Task: estimate the HSE06+D3 result for ZnIn2Te2O10 (space group P-421m).
Answer: cell volume per atom 11.6 Å^3/atom

Experimentally, GeTe (Fm-3m) has a volume of 27.27 Å³/atom (diffraction).
Q: What does r2SCAN+rVV10 give for GeTe (space group R-3m)?
A: The cell volume per atom is 34.6 Å^3/atom.